First-principles data

crystal  symmetry  system  method  remark  result  experimental value
TiAlO3  R3c  +2% uniaxial strain along [1-100]  DFT-PBEsol  -  DOS within ~0.2 eV of EF 0.506 states/eV per atom; spin polarization near EF 99.70 %; largest single-site spin moment (m_max) 0.677 μB; strain energy per atom 2.783 meV per atom; uniaxial stress (tension positive) 4.718 GPa  -
B3GaN2P2  Pmm2, #25  -  DFT-r2SCAN  -  calculated Eg (direct) 1.658 eV  -
Fe3InO6  R3, #146  -  SevenNet-l3i5 (machine-learned potential)  -  bulk modulus B0 175 GPa  -
bismuth sulfide (Bi2S3)  -  nanosheet, -1% biaxial strain in its plane  DFT-r2SCAN  -  ionization energy 6.12 eV  -
CuFe8Ni3  P-3m1, #164  -  EAM (force field)  -  mean atomic volume 11.5 Å³/atom  -
Br4FeNi  C2/m, #12  on the lattice of FeNiCl4  vdW-DF-cx  -  DOS within ~0.2 eV of EF 0.770 states/eV per atom; spin polarization near EF -96.37 %; largest single-site spin moment (m_max) 3.521 μB  -
HfN3TiZr  P3m1, #156  +1.5% biaxial strain in the (0001) plane  LAK  -  calculated E_gap 0.00 eV  -
Fe2CoNi2  I4mm  -  DFT-r2SCAN  -  net magnetic moment μ 1.71 μ_B/atom  -
AgCrO4Sr2  P4/mmm, #123  -  DFT-PBE  not the ground state  net magnetic moment μ 0.48 μ_B/atom  -
Ti2C  Fd-3m  +1.6% biaxial strain in the (110) plane  GFN1-xTB (tight binding)  -  strain energy per atom 7.084 meV per atom; average in-plane stress (tensile positive) 4.934 GPa  -
ordered Sn0.25Ge0.75O2  C2/m, #12  -0.5% uniaxial strain along [001]  DFT (LDA)  -  cell length a 8.916 Å; b lattice parameter 5.920 Å; cell length c 4.462 Å; ρ_calc 6.551 g/cm^3; average nearest-neighbor distance ⟨dNN⟩ 1.895 Å; shortest Sn–neighbor distance in the first coordination shell 2.011 Å  -
AgAlAu2Li4  R-3m, #166  -  DFT-r2SCAN  -  DOS within ~0.2 eV of EF 0.303 states/eV per atom  -
copper aluminum disulfide (CuAlS2)  Pmn2_1, #31  -  PET-MAD-S 1.6 (machine-learned potential)  -  mean atomic volume 18.5 Å³/atom  CuAlS2 (I-42d): volume = 18.38 Å³/atom (diffraction)
N5Ti4V  R-3m, #166  -  GFN1-xTB (tight binding)  -  mean atomic volume 8.6 Å³/atom  -
HgS3TeZn3  Cm, #8  -  DFT-PBEsol  -  mean atomic volume 22.6 Å³/atom  -
Gd3Al2P4  C2/c  -  PBE+U  -  mean atomic volume 21.4 Å³/atom  -